{"formula": "MnCs2F2Cl4", "sg": "I4/mmm, tetragonal", "xc": "WC", "magnetic moment [μB/atom]": 0.33}
{"formula": "Cr3Sr2As2O2", "sg": "I-4m2, tetragonal", "case": "at 8 GPa", "xc": "r2SCAN+rVV10", "magnetic moment [μB/atom]": 0.34}
{"formula": "Fe2MnSi", "sg": "Fm-3m, cubic", "xc": "LDA", "magnetic moment [μB/atom]": 0.75, "experiment": "saturation moment per atom 0.44 μB (L2_1)"}
{"formula": "VSeTe", "sg": "C2/m, monoclinic", "xc": "PBEsol+SOC", "magnetic moment [μB/atom]": 0.17}
{"formula": "AlCrF6", "sg": "R-3, rhombohedral", "xc": "HSE12s", "magnetic moment [μB/atom]": 0.38}
{"formula": "SnMnLi2Se4", "sg": "I-4, tetragonal", "case": "-3% biaxial strain in the (001) plane", "xc": "TASK", "magnetic moment [μB/atom]": 0.00}
{"formula": "Ni5Mn", "sg": "Cmmm, orthorhombic", "xc": "r2SCAN", "magnetic moment [μB/atom]": 1.17}
{"formula": "Ir3Fe", "sg": "P4/mmm, tetragonal", "case": "+2.4% biaxial strain in the (110) plane", "xc": "TM", "magnetic moment [μB/atom]": 0.00}
{"formula": "Fe5Zr", "sg": "F-43m, cubic", "xc": "LDA", "magnetic moment [μB/atom]": 1.88}
{"formula": "CeIrSi3", "sg": "I4mm", "xc": "PBEsol+U+SOC", "remark": "doubtful", "magnetic moment [μB/atom]": 0.03}
{"formula": "CoFeTiSi", "sg": "F-43m, cubic", "xc": "vdW-DF-cx", "magnetic moment [μB/atom]": 0.25, "experiment": "saturation moment per atom 0.3108 μB (magnetometry)"}
{"formula": "CaCoOS", "sg": "Cmc21", "case": "+3% shear strain between [010] and [100]", "xc": "r2SCAN", "magnetic moment [μB/atom]": 0.00}
{"formula": "TiAgF6", "sg": "P-1", "case": "+1.5% biaxial strain in the (001) plane", "xc": "PBEsol", "magnetic moment [μB/atom]": 0.12}
{"formula": "Co3N", "sg": "P6322", "case": "-1.5% biaxial strain in the (11-20) plane", "xc": "HSE06", "magnetic moment [μB/atom]": 1.00}
{"formula": "Ta2FeCoNi4", "sg": "Cmmm", "xc": "rMS-RPBEl", "magnetic moment [μB/atom]": 0.39}
{"formula": "MoNiO3", "sg": "R-3, rhombohedral", "case": "-2% biaxial strain in the (0001) plane", "xc": "r2SCAN+rVV10", "magnetic moment [μB/atom]": 0.21}